DFT results

LDA gives ZrTe2 (Pa-3) (remark: doubtful: it includes the strain energy of another functional's geometry) an energy relative to the octahedral (1T) structure of 304.9 meV/atom.
PBE gives ZnCd₆S₇ (#119) a hole mass (harmonic mean over directions) of 0.336 m_e.
PBE predicts that nickel disilicide (#225) has a lattice constant a of 5.446 Å, a density of 4.723 g/cm³ and a mean distance to the nearest neighbour of 2.358 Å. When it is measured, a = 5.395 Å (fluorite) and the density is 4.83 g/cm³ (cubic, 298 K).
r2SCAN gives hcp magnesium (#194) (at 4 GPa) a theoretical band gap of 0.00 eV. Experiment gives Mg (P63/mmc) at ambient pressure a band gap of 0 eV (a metal, no gap).
PBE gives polar orthorhombic zirconia a volume of 11.6 Å³/atom. Experimentally, it has a volume of 11.28 Å³/atom (diffraction).
vdW-DF-C09 gives Rb₂Se₃ (#36) (-2.25% uniaxial strain along [010], other dimensions held) a hole mass (harmonic mean over directions) of 1.054 m_e, an energy relative to the unstrained cell of 1.666 meV/atom and a uniaxial stress, positive in tension of -0.767 GPa.
PET-MAD-S 1.6+D3(BJ) (machine-learned potential) predicts that Si2N2O (Cmc21) (+2% uniaxial strain along [100]) (remark: without LO-TO splitting) has a top optical phonon of 1032 cm-1.
PBE predicts that In₂RuLi (#225) (+3% biaxial strain in the (110) plane) has a theoretical band gap of 0.00 eV.
LDA gives Ga5AlP5As (Cm) (+1% biaxial strain in the (001) plane) a lattice constant a of 13.08 Å, a lattice constant b of 3.870 Å, a lattice constant c of 10.84 Å, a density of 4.080 g/cm³, a mean distance to the nearest neighbour of 2.307 Å and a shortest distance from Al to its first shell of neighbours of 2.380 Å.
MACE-MPA-0 (machine-learned potential) gives AlCo₂V (#225) a lowest optical phonon at the zone centre (negative if imaginary) of 195.2 cm⁻¹.
PBE predicts that ZrCrCN (#160) (on the lattice of CrTiCN) has a mean distance to the nearest neighbour of 2.058 Å and a mean distance from the Zr site to its 6 nearest neighbours of 2.189 Å.
PBE predicts that MnCr₃Co₂C₄ (#63) has a lattice constant a of 2.871 Å, a lattice constant b of 9.218 Å and a lattice constant c of 13.25 Å.
MACE-MPA-0 (machine-learned potential) gives vanadium carbide (#187) (+2% biaxial strain in the (0001) plane) a lowest optical phonon at the zone centre (negative if imaginary) of 439.0 cm⁻¹.
PET-MAD-S 1.6+D3(BJ) (machine-learned potential) predicts that ZrHf₃Se₈ (#2) has a volume of 25.2 Å³/atom.
PBEsol gives Ru₅GeSi₄ (#166) (+2.4% shear strain between [1-100] and [11-20]) a density of states within about 0.2 eV of the Fermi level of 0.144 states/eV per atom, an energy relative to the unstrained cell of 2.520 meV/atom and a shear stress of 2.694 GPa.
r2SCAN predicts that GeSn₂ (#164) (at 1.5 GPa) has a density of states within about 0.2 eV of the Fermi level of 0.053 states/eV per atom.
PBEsol predicts that VZrN₂ (#123) has a net moment of 0.20 μB/atom.
revPBE predicts that simple cubic arsenic has a theoretical band gap of 0.00 eV. As measured, As (amorphous) has a band gap of 1.18 eV (300 K).
HSEsol predicts that CrLiAsBr (#156) has a net moment of 0.75 μB/atom.
PET-OMat-S (machine-learned potential) gives Ni₃Pt₃Fe₂ (#25) (+2.4% biaxial strain in the (001) plane) a volume of 13.5 Å³/atom.
PBE gives Ti₄S₂Se₃Te₃ (#156) a density of states within about 0.4 eV of the Fermi level of 0.577 states/eV per atom.
HSEsol gives a two-dimensional structure of BiSbSeTe₂ (-1% biaxial strain in its plane) an ionization energy of 5.55 eV.
HSE06@PBE gives ZnMgTe₂ (#156) a theoretical smallest direct gap of 1.972 eV.
r²SCAN+D3(BJ) predicts that ReVS₂Te₂ (#187) has a volume of 21.6 Å³/atom.
GFN1-xTB (tight binding) predicts that Co2Ni2GeSi3 (Pm) (remark: without LO-TO splitting) has a top optical phonon of 376 cm-1.
SevenNet-0 (machine-learned potential) predicts that InAuCs₂Br₆ (#225) has a lowest optical phonon at the zone centre (negative if imaginary) of -68.95 cm⁻¹.
PBE gives perovskite MoNaO₃ (remark: doubtful) a density of states within about 0.2 eV of the Fermi level of 0.219 states/eV per atom.
PBEsol gives NbFeSn₂O₆ (#123) an energy of formation of -1.69 eV/atom.
PET-MAD-S 1.6 (machine-learned potential) predicts that NaMoSe3 (Pm-3m) has a volume of 24.8 Å³/atom.
WC gives PtSi (P213) a density of states within about 0.2 eV of the Fermi level of 0.218 states/eV per atom.
optB88-vdW gives Al8Se5S3 (Pm) (+2.4% biaxial strain in the (001) plane) a hole mass (harmonic mean over directions) of 0.451 m_e.
PBE gives Li2Cu2MoS4 (I-42m) a volume of 18.7 Å³/atom.